Computed values

According to r²SCAN, Ni3Cu (space group Pm-3m) has a formation energy of 0.1 eV/atom.

At the r²SCAN level, orthorhombic ordered Ba0.25Sr0.75O (space group No. 65) shows a formation energy of -2.9 eV/atom.

At the HSE06 level, rhombohedral CdAlSbTe (space group No. 160) shows a calculated least direct gap of 1.75 eV.

According to r2SCAN+U, CrVO4 (space group C2/m) (remark: without scattering by spins) has a lattice thermal conductivity along a at 300 K by the Boltzmann equation in r2SCAN+U of 9.36 W/(m K), a lattice thermal conductivity along b at 300 K by the Boltzmann equation in r2SCAN+U of 19.28 W/(m K), a lattice thermal conductivity along c at 300 K by the Boltzmann equation in r2SCAN+U of 11.58 W/(m K), a lattice thermal conductivity in its best direction at 300 K by the Boltzmann equation in r2SCAN+U of 19.28 W/(m K) and a mean lattice thermal conductivity with one isotope of each element at 300 K by the Boltzmann equation in r2SCAN+U of 13.42 W/(m K).

In experiments on Hf (P63/mmc), the shear modulus is 55.8 GPa (single crystal, Hill average of measured single-crystal constants) and the Young's modulus is 138 GPa (hcp). At the r²SCAN level, hcp Hf (space group P63/mmc) shows a shear modulus of 62 GPa and a Young's modulus of 157 GPa.

According to PBE0, Ba2As2O7 (space group P-1) has a formation energy of -2.2 eV/atom.

At the r2SCAN+D4 level, rhombohedral Y4N3 (space group No. 166) shows a bulk modulus of 116 GPa.

According to phonons alone in r2SCAN, at 300 K, monoclinic TiNb4C4 (space group No. 12) (spin-orbit: if heavy) has a phonon-limited resistivity at 300 K in r2SCAN, with any correction for spin-orbit coupling of 21.77 μΩ cm and a mean free path of electrons at 300 K in r2SCAN, with any correction for spin-orbit coupling of 8.8 nm.

At the PBEsol, with the gap widened to HSE06's level, tetragonal AgAl3As2Te2 (space group No. 115) shows an electronic permittivity with the gap widened to HSE06's of 8.1 and a static permittivity with the gap widened to HSE06's of 9.9.

At the Ziman's formula (on r2SCAN's electron-phonon coupling, with PBEsol's spin-orbit correction) level, tetragonal Sc5Sb4S (space group No. 87) (spin-orbit: if heavy) shows a rise of the phonon-limited resistivity with temperature at 300 K in r2SCAN, with any correction for spin-orbit coupling of 0.359 % per K.

At the r²SCAN level, orthorhombic PdZn2 (space group No. 35) shows a ratio of the second-greatest to the greatest of the three principal plasma energies of 0.86, a share of sunlight that a flat surface absorbs of 30 %, a transmittance of daylight through a film 10 nm thick of 34 %, a plasmonic quality −ε1/ε2 at 532 nm of 0.77, a reflectance at 532 nm of 62 % and a contrast of the reflectance between polarisations at 532 nm of 4 points.

According to the Bethe-Salpeter equation for an X-ray absorption spectrum (on r2SCAN's bands), zircon-type ScVO4 has a cross-section at the first peak of the O K edge by the Bethe-Salpeter equation of 1.95 Mb.

At the rev-vdW-DF2 level, monoclinic KSbP2Se6 (space group No. 4) shows a magnetic moment of 0.0 μB/atom.

According to r2SCAN, of the electrons alone, at long wavelengths, pyrochlore Lu2Ti2O7 has a birefringence of 0.000 and a refractive index of 2.340.

According to r2SCAN+U, monoclinic Ba2ErV3O11 (space group No. 14) has a formation energy of -3.0 eV/atom.

At the r2SCAN+rVV10 level, monoclinic Be2Ge2As3P (space group No. 5) shows a bulk modulus of 82 GPa.